ScGaBr in P-3m1 was studied in HSE, where its calculated band gap equals 0.0 eV.
CdSbSe2Cl in Pnma was studied in HSE, where its calculated band gap equals 2.1 eV.
Within HSE, ε-InSe is found to have a calculated band gap of 1.1 eV. In experiments on it, the band gap is 1.31 eV (4 K, near-band-edge photoluminescence peak).
Within DD-RSH-CAM with spin-orbit coupling, ScInO3 in R-3 is found to have a calculated band gap of 5.9 eV.
Cs2CdTe2 in Ibam was studied in HSE, where its calculated band gap equals 2.7 eV.
Li2MgHfS4 in C2/m was studied in HSE, where its calculated band gap equals 2.2 eV.
zinc blende MgS was studied in HSE, where its calculated band gap equals 4.6 eV.
Rb2BaBr4 in I-42d was studied in r2SCAN+rVV10, where its calculated band gap equals 5.0 eV.
CaSi2O5 in P-1 was studied in evGW0, where its calculated band gap equals 8.7 eV.
Within HSE, CaTm2Te4 in P2/m (remark: 4f levels left out) is found to have a calculated band gap of 1.3 eV.
Within HSE, Li2GaBS4 in I-4 is found to have a calculated band gap of 4.0 eV.
Within HSE, K2AgP in Cmcm is found to have a calculated band gap of 1.8 eV.
Within evGW0, ordered MgSe0.75S0.25 in R3m is found to have a calculated band gap of 4.9 eV.
Within HSE, Cd2ZnO3 in Imm2 is found to have a calculated band gap of 1.3 eV.
Within r2SCAN+rVV10, Dy3Cd8 in R-3m (remark: 4f levels left out) is found to have a calculated band gap of 0.0 eV.
Within HSE, DyOF in R-3m (remark: 4f levels left out) is found to have a calculated band gap of 6.7 eV.
Within r2SCAN+rVV10, SnS2 in P2_1/c is found to have a calculated band gap of 2.4 eV. In experiments on SnS2 (2H, P-3m1), the band gap is 2.2 eV (indirect).
Within r²SCAN, AgZn2InSe4 in I-42m is found to have a calculated band gap of 0.9 eV.
ordered ZnTe0.75Se0.25 in R3m was studied in HSE, where its calculated band gap equals 1.6 eV.
α-SnO was studied in r2SCAN0, where its calculated band gap equals 1.4 eV. Experiment gives it a band gap of 0.7 eV (indirect, approximate).
Cs2WO4 in Pnma was studied in HSE, where its calculated band gap equals 6.5 eV.
Within HSE, MgZn2Te3 in Cc is found to have a calculated band gap of 2.5 eV.
Within HSE, CuGaAl4Se8 in P-4 is found to have a calculated band gap of 1.7 eV.
CaSiO3 in Pbca was studied in HSE, where its calculated band gap equals 6.6 eV.
Ca4OsN4 in P-1 was studied in r²SCAN, where its calculated band gap equals 0.0 eV.
Within HSE, SrLaFeO4 in I4mm is found to have a calculated band gap of 3.6 eV.
Within HSE, KCuTiSe3 in P2_1/m is found to have a calculated band gap of 0.7 eV.
Bi3Se4 in R-3m was studied in r2SCAN+rVV10, where its calculated band gap equals 0.0 eV.
KBaBP2O8 in Cc was studied in r²SCAN, where its calculated band gap equals 6.1 eV.
LiBaYTe3 in Cmcm was studied in HSE, where its calculated band gap equals 1.6 eV.
Ba4Sr8Ca in R-3m was studied in r2SCAN+rVV10, where its calculated band gap equals 0.0 eV.
Within HSE, U2V2O11 in P2_1/c is found to have a calculated band gap of 4.2 eV.